{"compound": "InBSb2", "space_group": "P3m1, #156", "system": "+1.6% biaxial strain in (11-20), no Poisson relaxation", "method": "PBE+D3(BJ)", "density of states within about 0.2 eV of the Fermi level [states/eV per atom]": 0.258, "mean Fermi velocity [10⁵ m/s]": 4.674}
{"compound": "InP", "system": "+0.5% biaxial strain parallel to (001)", "method": "HSE06", "computed smallest direct gap [eV]": 0.984, "observed": "unstrained InP (zinc blende, F-43m): band gap 1.34 eV (300 K)"}
{"compound": "Zn3SSe2", "space_group": "Cmc2_1, #36", "system": "-3% biaxial strain parallel to (100)", "method": "Stillinger-Weber (force field)", "energy relative to the unstrained cell [meV/atom]": 16.36, "mean in-plane stress, positive in tension [GPa]": -4.176}
{"compound": "GeSi4C", "space_group": "Imm2, #44", "system": "+1% [001] uniaxial strain", "method": "GFN1-xTB (tight binding)", "density of states within about 0.2 eV of the Fermi level [states/eV per atom]": 0.041, "energy relative to the unstrained cell [meV/atom]": 0.645, "uniaxial stress, positive in tension [GPa]": 1.028}
{"compound": "CdGeSe2", "space_group": "P4mm, #99", "method": "MACE-MPA-0 (machine-learned potential)", "remark": "doubtful: it includes the strain energy of another functional's geometry", "formation energy [eV per atom]": -0.09}
{"compound": "Mg2GeSiN4", "space_group": "I-4, #82", "system": "at p = 5 GPa", "method": "GW (G₀W₀@PBE)", "computed smallest direct gap [eV]": 4.900}
{"compound": "tetragonal GeS2", "space_group": "I-42d", "system": "-1.5% biaxial strain in the (110) plane", "method": "PET-OMAD-S (machine-learned potential)", "energy relative to the unstrained cell [meV/atom]": 1.458, "mean in-plane stress, positive in tension [GPa]": -0.612}
{"compound": "Al5P2As2Sb", "space_group": "I-4m2, #119", "method": "PET-OMAD-S (machine-learned potential)", "bulk modulus [GPa]": 70}
{"compound": "In3B5As8", "space_group": "Pm, #6", "method": "PET-MAD-S 1.6 (machine-learned potential)", "formation energy [eV per atom]": 0.17}
{"compound": "hcp Cr", "method": "PBEsol", "volume [Å³ per atom]": 11.5, "observed": "Cr (Im-3m): volume 11.99 Å³/atom (diffraction)"}
{"compound": "LiBaMn2F11", "space_group": "I4/mcm, #140", "method": "PBE+U", "largest spin moment on one atom [μB]": 2.950}
{"compound": "GeSiO4", "space_group": "Cc, #9", "method": "mBJ", "mean electron effective mass [electron masses]": 0.67}